DFT results

Experimentally, LaBN2 (P-1) has a volume of 12.64 Å³/atom (diffraction).
Task: estimate the GGA-PBE result for LaBN2 (#166).
Answer: atomic volume 16.9 Å³ per atom

Task: estimate the r²SCAN result for Fe2NaO4 (#11).
Answer: atomic volume 11.8 Å³ per atom